* YLa [#160], (11-20)-oriented surface, film thickness 3.7 Å: DFT (PBE) computed electronic band gap 0.0 eV; vs experiment: bulk YLa (phase not stated): band gap 0 eV (a metal, no gap)
* GaAlAsBi [R3m], (11-20) surface, 12.6 Å film: r2SCAN meta-GGA computed electronic band gap 0.5 eV
* hexagonal Gd2O2S: DFT (PBE) computed electronic band gap 2.0 eV; vs experiment: optical gap 4.6 eV (roughly, at an unstated temperature)
* CsO3Cl [#31], (100)-oriented surface, film thickness 13.1 Å: HSE06@PBE computed electronic band gap 6.6 eV
* AlIn2GaAs3P [Cm]: HSE06 hybrid DFT computed electronic band gap 1.3 eV
* ZnK4P2 [#166]: HSE06 hybrid DFT computed electronic band gap 1.6 eV
* WSSe [R3m], sheet, 3 layers: PBE+D3(BJ) computed electronic band gap 0.5 eV; vs experiment: WSSe (R3m): optical gap 1.84 eV (film, 1 layer, photoluminescence band centre)
* Cs2PtI6 [Fm-3m]: HSE06@PBE computed electronic band gap 1.1 eV; vs experiment: optical gap 1.3 eV (powder, UV-vis-NIR with integrating sphere)
* rock-salt RbH: r2SCAN meta-GGA computed electronic band gap 3.3 eV; vs experiment: optical gap 4.91 eV (at an unstated temperature, by optical transmission)
* Sb3AsO6 [#4]: B3LYP computed electronic band gap 4.4 eV
* rock-salt BaTe [Fm-3m]: PBE+rVV10L computed electronic band gap 1.5 eV
* HfCl4 [#13]: HSEsol computed electronic band gap 5.2 eV
* TlGaTe2 [I4/mcm]: r2SCAN0 computed electronic band gap 1.9 eV; vs experiment: band gap 1.2 eV (indirect)
* wurtzite GaN [P63mc]: AM05 computed electronic band gap 2.0 eV; vs experiment: band gap 3.39 eV (300 K)
* NbAlN2Br2 [#6], 2D form, thickness 1 layer: HSE06 hybrid DFT computed electronic band gap 2.1 eV
* BSb [F-43m]: DFT-LDA computed electronic band gap 0.7 eV
* Al5GaAs6 [#25]: HSE06+D3(BJ)-ATM computed electronic band gap 2.1 eV
* Zn3MgS2Se2 [#156], (11-20)-oriented surface, film thickness 9.8 Å: HSE06@PBE computed electronic band gap 3.3 eV
* In, thin (110)-oriented layer, about 15 Å thick, with antimony in place of the outermost indium: r2SCAN meta-GGA computed electronic band gap 0.0 eV
* ZrSeS2 [#6]: HSE06@PBE computed electronic band gap 1.7 eV
* diamond cubic Si [#227], (001)-oriented surface, H-terminated 4.1 Å slab: HSE06@PBE computed electronic band gap 3.0 eV; vs experiment: bulk Si (Fd-3m): band gap 1.17 eV (0 K)
* Cu2SrSb2 [#129], (110)-oriented surface, film thickness 4.5 Å: DFT (PBEsol) computed electronic band gap 0.0 eV; vs experiment: bulk Cu2SrSb2 (P4/nmm): band gap 0 eV (a metal, no gap)
* LiRbS [#129]: DFT (PBEsol) computed electronic band gap 2.9 eV
* GaInSb2 [#8]: optB88-vdW computed electronic band gap 0.0 eV; vs experiment: Ga0.5In0.5Sb (alloy, F-43m): band gap 0.34 eV
* SnSi2O6 [C2]: DFT (PBEsol) computed electronic band gap 3.3 eV
* Sn2SiGeO8 [#1]: HSE06@PBE computed electronic band gap 4.3 eV
* Hf3ZrSSe7 [Cm], sheet, 1 layer: PBE+D3(BJ) computed electronic band gap 0.5 eV
* cubic AlN [#216], (110)-oriented surface, film thickness 10.8 Å: DFT (PBE) computed electronic band gap 2.6 eV; vs experiment: bulk AlN (zincblende, F-43m): band gap 5.34 eV
* Ni3CoGe2Si2 [#6]: DFT-LDA computed electronic band gap 0.0 eV
* AgCuNi4Te8 [#216]: DFT (PBEsol) computed electronic band gap 0.0 eV
* TiV3Co8Sn4 [Pm-3m]: WC computed electronic band gap 0.0 eV
* zinc-blende HfC [#216]: MS2 computed electronic band gap 0.4 eV